Calculated properties

According to optB86b-vdW, ilmenite CdTiO3 (space group R-3) has an enthalpy of formation of -2.45 eV per atom. Experimentally, it has a formation enthalpy of -1231 kJ/mol (298 K, Barin's thermochemical tables). At the HSE06 level, monoclinic LaCCl (space group C2/m) shows a calculated bandgap energy of 0.00 eV. At the B3LYP level, monoclinic Ta16GaBa7O48 (space group Cm) shows an enthalpy of formation of -3.22 eV per atom. According to r2SCAN+rVV10, tetragonal MoCdTeO6 (space group P-421m) has an atomic volume of 13.8 Å3/atom. As measured, it has a volume of 14.07 Å³/atom (293 K, diffraction). At the r2SCAN+rVV10 level, cubic BeZn3Te4 (space group P-43m) shows an atomic volume of 26.7 Å3/atom. According to r²SCAN, P in dilute solid solution in orthorhombic ordered Zr0.25Ti0.75N (space group Cmmm) has a N-site substitutional solution enthalpy of P of 0.70 eV, a ΔH_sol(P on N site) at saturation of 2.83 eV and a change in supercell volume on replacing one nitrogen atom with phosphorus of 11.6 Å³. At the r²SCAN level, cubic Ni16Cr6Si7 (space group Fm-3m) shows a mass density of 7.16 g cm⁻³, an energy relative to competing phases of -31 meV atom⁻¹, a cohesive energy E_c of 4.84 eV per atom and a DOS(E_F) of 0.57 per eV per atom. According to r²SCAN, Dy2RuCd2 (space group I4/mmm) (remark: 4f moments left out) has a total magnetic moment per atom of 0.00 Bohr magnetons per atom. According to r²SCAN, the (010) surface of Sr3Cd2Sn3 (space group Cmcm) has an adsorption energy of the undissociated H2 molecule with the r²SCAN meta-GGA of -0.10 eV. According to r²SCAN, a rhombohedral Hf7Ba2O16(11-23) slab (space group R-3) has a γ_surf of 0.89 J m⁻². At the r2SCAN+rVV10 level, a monoclinic Bi4P3Te(10-1) slab (space group Pm) shows a γ_surf of 0.37 J m⁻². At the r²SCAN level, chalcopyrite ZnSiAs2 (space group I-42d) shows a mass density of 4.71 g cm⁻³, an energy relative to competing phases of -107 meV atom⁻¹ and a cohesive energy E_c of 3.24 eV per atom. Experimentally, it has a density of 4.7 g/cm³ (chalcopyrite).